First-principles data

- B1 lead(II) selenide: PET-OMAD-S (machine-learned potential) G_VRH 21.63 GPa, VRH Young's modulus 56.38 GPa, C11 123.7 GPa, C12 9.79 GPa, C44 9.78 GPa, ω_max(Γ) of the simulation cell 74.34 cm^-1; vs lab value: shear modulus 25.3 GPa (300 K, ultrasonic pulse-echo), Young's modulus 65.2 GPa (300 K, from measured sound speeds, ultrasonic pulse-echo), C11 123.7 GPa (rock salt, 298 K), C12 19.7 GPa (rock salt, 77.4 K), C44 15.91 GPa (298 K)
- NaYSe₂ (space group R3̄m, rhombohedral): revPBE volume per atom 26.9 Å³/atom
- stannic oxide (space group I4̄2d, tetragonal): r2SCAN+D3(BJ) (remark: doubtful: it includes the strain energy of another functional's geometry) formation energy from the elements -1.44 eV/atom; vs lab value: SnO2 (tetragonal, P42/mnm): formation enthalpy -577.63 kJ/mol (298 K)
- InAlP2 (space group P-4m2), -2.4% uniaxial strain along [100]: DFT-PBEsol wavenumber of the lowest-lying optical phonon at the Brillouin zone centre (negative if imaginary) 93.28 cm^-1, lattice thermal conductivity (κ_xx + κ_yy + κ_zz)/3 at 300 K 33.79 W m-1 K-1, lattice contribution to the thermal conductivity normal to the c axis at 300 K 36.48 W m-1 K-1, κ_L,c(300 K) 28.42 W m-1 K-1, average lattice thermal conductivity of the isotopically pure crystal at 300 K 33.88 W m-1 K-1
- strontiofluorite (strontium fluoride), -2.4% biaxial strain in the (001) plane: DFT-PBEsol (remark: without LO-TO splitting) highest optical phonon frequency at Γ 308 cm^-1; vs lab value: unstrained SrF2 (fluorite, Fm-3m): highest zone-centre phonon 383 cm⁻¹ (300 K)
- antifluorite rubidium sulphide, +2.25% uniaxial strain along [001]: DFT-PBE calculated minimum vertical band gap 2.338 eV
- β-lithium antimonide, +1.8% shear strain between [001] and [110]: CHGNet 0.3.0 (machine-learned potential) strain energy E_s 0.249 meV/atom, stress in shear 0.249 GPa
- YLuP₂O₈ (space group I4̄m2, tetragonal): DFT-PBEsol electron effective mass 0.49 m₀
- potassium peroxide (space group P6₃/mmc, hexagonal): revPBE+D3 (remark: doubtful: it relaxed to a cell whose proportions differ from the given one's by over 8%) calculated E_g 2.34 eV
- layered LiCoO2 (space group R-3m), +1.2% biaxial strain in the (0001) plane: PET-OMat-S (machine-learned potential) volume per atom 8.3 Å³/atom; vs lab value: unstrained LiCoO2 (R-3m): volume 8.04 Å³/atom (298 K, diffraction)
- ordered AlP₀.₅Sb₀.₅ (space group P4̄m2, tetragonal): DFT-PBEsol length of lattice vector a 4.101 angstrom, unit-cell edge length c 5.814 angstrom, mass density 3.510 g/cm³, mean NN distance 2.470 angstrom, smallest first-neighbour distance of phosphorus 2.423 angstrom, longest P bond length in the first coordination shell 2.423 angstrom
- lead sulphide (space group P6₃/mmc, hexagonal): PET-OMat-S (machine-learned potential) volume per atom 27.4 Å³/atom; vs lab value: PbS (Fm-3m): volume 25.98 Å³/atom (200 K, diffraction)
- delafossite ScCuO2 (space group R-3m), +1% biaxial strain in the (10-10) plane: DFT-PBEsol strain energy E_s 2.434 meV/atom, mean in-plane normal stress in the tension-positive convention 3.268 GPa
- D022 NbAl3 (space group I4/mmm), +1% uniaxial strain along [110]: DFT-PBEsol (remark: without LO-TO splitting) highest optical phonon frequency at Γ 362 cm^-1
- TiNbCP (space group P4/mmm): r2SCAN+D3(BJ) DOS within ~0.2 eV of E_F 0.476 states/eV per atom, Fermi-surface average of v_F 6.258 10⁵ m/s, G_VRH 137.5 GPa, VRH Young's modulus 339.4 GPa, C11 404.9 GPa, C13 72.71 GPa
- O3-NaCoO2 (space group R-3m): PET-OMAD-S (machine-learned potential) lattice thermal conductivity (κ_xx + κ_yy + κ_zz)/3 at 300 K 30.86 W m-1 K-1, lattice contribution to the thermal conductivity normal to the c axis at 300 K 40.77 W m-1 K-1, κ_L,c(300 K) 11.05 W m-1 K-1, average lattice thermal conductivity of the isotopically pure crystal at 300 K 30.88 W m-1 K-1; vs lab value: thermal conductivity 37 W/(m K) (in the basal plane, 300 K)
- GaAlN2 (space group R-3m): DFT-PBEsol G_VRH 177.7 GPa, VRH Young's modulus 430.2 GPa, C11 544.2 GPa, C12 122.1 GPa, C13 77.40 GPa
- HfTiCN (space group P3m1, trigonal): SevenNet-l3i5 (machine-learned potential) G_VRH 124.4 GPa, VRH Young's modulus 319.7 GPa, C11 437.5 GPa, C12 156.2 GPa, C13 136.0 GPa, C33 498.3 GPa
- alpha-magnesium metal, +1% biaxial strain in the (0001) plane: DFT-PBE DOS within ~0.2 eV of E_F 0.428 states/eV per atom, intraband plasma frequency ω_p (isotropic average) 7.843 eV, in-plane Drude plasma frequency 7.664 eV, Drude plasma energy ħω_p along the c axis 8.188 eV, product of resistivity and electron mean free path, averaged over directions 9.476 10⁻¹⁶ Ω m², ρλ perpendicular to the c-axis 9.755 10⁻¹⁶ Ω m²
- TiNbAl2 (space group I4/mmm): DFT-r2SCAN calculated E_g 0.00 eV
- IrCuAl₂ (space group P4/mmm, tetragonal): PET-OMAD-S (machine-learned potential) (remark: without LO-TO splitting) highest optical phonon frequency at Γ 393 cm^-1
- frankdicksonite (barium fluoride): PET-OMAD-S (machine-learned potential) lattice thermal conductivity (κ_xx + κ_yy + κ_zz)/3 at 300 K 5.498 W m-1 K-1, average lattice thermal conductivity of the isotopically pure crystal at 300 K 5.509 W m-1 K-1; vs lab value: thermal conductivity 11.7 W/(m K) (cubic, 286 K)
- wurtzite boron phosphide: DFT (LDA) calculated E_g 1.01 eV; vs lab value: BP (F-43m): band gap 2.0 eV (298 K)
- WMoCAl (space group P3m1): DFT-PBEsol product of resistivity and electron mean free path, averaged over directions 11.24 10⁻¹⁶ Ω m², ρλ perpendicular to the c-axis 8.892 10⁻¹⁶ Ω m², (ρλ)_c 23.82 10⁻¹⁶ Ω m², Poisson's ratio (Hill) 0.284, longitudinal acoustic velocity (polycrystalline average) 6.228 km s⁻¹, transverse acoustic velocity v_T in polycrystalline form 3.419 km s⁻¹
- blue gold (AuIn₂), -0.8% biaxial strain in the (001) plane: DFT-r2SCAN phonon-induced electrical resistivity parallel to the basal plane at 300 K 7.867 μΩ·cm, phonon-induced electrical resistivity in the c direction at 300 K 7.543 μΩ·cm, λ_e-ph 0.407, electronic mean free path at T = 300 K 15.32 nm; vs lab value: unstrained AuIn2 (Fm-3m): resistivity 6.3 μΩ cm (273 K), resistivity 8 μΩ cm (295 K, quoted from Jan et al.)
- hexagonal zinc telluride (space group P6₃mc, hexagonal): DFT-PBEsol C44 19.52 GPa, Poisson's ratio (Hill) 0.296, longitudinal acoustic velocity (polycrystalline average) 3.781 km s⁻¹, transverse acoustic velocity v_T in polycrystalline form 2.034 km s⁻¹, Debye temperature from elastic constants 222.8 K; vs lab value: ZnTe (F-43m): Poisson's ratio 0.3, longitudinal speed of sound 3.8 km/s (298 K), Debye temperature 219.3 K (calorimetric, extrapolated to 0 K)
- ordered CdS₀.₅Te₀.₅ (space group P4̄m2, tetragonal), +1.5% biaxial strain in the (001) plane, other dimensions held: HSE06@PBE calculated minimum vertical band gap 1.204 eV
- Al₃AsSb₂ (space group I4̄m2, tetragonal): DFT-PBEsol K_0 59 GPa
- HfPt₂Sn (space group Fm3̄m, cubic): DFT (LDA) formation energy from the elements -0.76 eV/atom
- 6H-SiC (space group P63mc), +1.6% biaxial strain in the (11-20) plane: r2SCAN+D4 calculated E_g 2.21 eV; vs lab value: unstrained SiC (6H, P63mc): band gap 3.0 eV (UV-Vis-NIR transmission)
- TiAgMoAl₅ (space group P4/mmm, tetragonal): DFT-PBEsol transverse acoustic velocity v_T in polycrystalline form 3.841 km s⁻¹, Debye temperature from elastic constants 510.7 K
- Hf₄C₃N (space group Pm3̄m, cubic): DFT-PBEsol G_VRH 207.2 GPa, VRH Young's modulus 493.4 GPa, ω_max(Γ) of the simulation cell 594.9 cm^-1, HfC–HfN mixing energy (Fm3̄m endmembers as reference) -50.40 meV/atom, Poisson's ratio (Hill) 0.191, longitudinal acoustic velocity (polycrystalline average) 6.402 km s⁻¹